First-principles data

LuFr3F6 (I4/m), neutral fluorine vacancy (6-fold site), 30-atom host supercell | HSE06 (remark: doubtful) | calculated largest gap near EF: 5.522 eV | total spin magnetic moment of the cell: 0.500 Bohr magnetons | maximum site-projected spin moment: 0.050 Bohr magnetons
Au2CuTe4 (C2/m) | HSE06 | calculated electronic band gap: 0.0 eV
beta-CuRbC2, (1 1 0) surface plane, 6.3-Å-thick slab | GGA-PBEsol | surface energy: 0.1 J/m2
In2ZnSr2 (C2/m), neutral indium vacancy (next to 2 Zn), 30 atoms per supercell, pure elements as reference | MACE-MPA-0 (machine-learned potential) | formation enthalpy: 1.2 eV
VCaB4 (P6/mmm), neutral calcium vacancy, 24-atom host supercell | r²SCAN (remark: doubtful: the cell, or its vacuum, may be too small for this result) | mean outward displacement of first-shell atoms from the defect site: 0.006 angstrom | maximum atomic displacement in the host lattice: 0.026 angstrom
CrUC2 (Pnma) | GGA-PBEsol | DOS near EF (about ±0.4 eV): 0.959 states/eV per atom
Rh6Ca2B (Fm-3m), (1 1 1) surface plane, 18.7-Å-thick slab | GGA-PBEsol | surface energy: 1.7 J/m2
AuAgFr2Cl6 (I4/mmm) | DD-RSH-CAM | calculated largest gap near EF: 2.132 eV | calculated HOMO-LUMO gap: 1.804 eV
GaAlAsSb (Pmm2) | HSE06 | calculated minimum direct band gap: 1.192 eV
cubic Mg2Si, nickel substituting for magnesium, 1 of 16 replaced | GGA-PBEsol (remark: doubtful) | total spin magnetic moment of the cell: 0.288 Bohr magnetons | maximum site-projected spin moment: 0.097 Bohr magnetons
B2CS (I-42d), (1 1 0) surface plane, 5.8-Å-thick slab | HSEsol | calculated minimum direct band gap: 2.155 eV
Hf4CN (I-4m2) | r²SCAN | DOS near EF (about ±0.4 eV): 0.394 states/eV per atom
Bi2Sb4S3Te6 (Cm), sheet, 2 layers | PBEsol+D3(BJ) | calculated minimum direct band gap: 0.522 eV
V5Cr3 (P4/mmm), (110) surface, 4.1 Å film | GGA-PBEsol | surface energy: 3.1 J/m2
Ga3InSe3S, neutral selenium vacancy (next to 1 Ga and 2 In) in a sheet, 32-atom host supercell | HSE06 | calculated largest gap near EF: 1.863 eV | calculated HOMO-LUMO gap: 1.863 eV
Ir2Y2O7 (Fd-3m) | optPBE-vdW | DOS near EF (about ±0.4 eV): 0.434 states/eV per atom
Al6C3N2 (R-3m), selenium substituting for nitrogen, 1 of 8 replaced | HSE06 | energy of substitution: 3.2 eV
InGaSb2 (R3m) | r²SCAN | DOS near EF (about ±0.4 eV): 0.045 states/eV per atom
matlockite-type DyOCl | PBE0 | maximum site-projected spin moment: 4.926 Bohr magnetons [expt.: ordered moment 10.1 μB (tetragonal PbFCl-type, for Dy, 3.5 K, powder neutron diffraction)]
Pt3Ba2 (C2/c), neutral platinum vacancy (site 2 of 2), in the barium-rich limit, using a cell of 30 atoms | r2SCAN+SOC (remark: doubtful: it includes the strain energy of another functional's geometry) | formation enthalpy: 0.4 eV
RhNb (P4/mmm), (1 0 1) surface plane, 11.4-Å-thick slab | r2SCAN+D3(BJ) (remark: doubtful: the cells may differ in a second way, such as a distortion that only some of them made, so their differences needn't come from the stated change) | DOS near EF (about ±0.2 eV): 0.649 states/eV per atom
TiB2 (P-3m1) | HSE06 | DOS near EF (about ±0.4 eV): 0.107 states/eV per atom
Mo2SSe3 (Pmc2_1), 2D sheet, thickness 1 layer | optB86b-vdW (remark: doubtful) | EA: 4.2 eV
Al3GaP2As2 (Amm2), neutral arsenic vacancy, 32-atom host supercell | r²SCAN | mean outward displacement of first-shell atoms from the defect site: -0.171 angstrom | maximum atomic displacement in the host lattice: 0.522 angstrom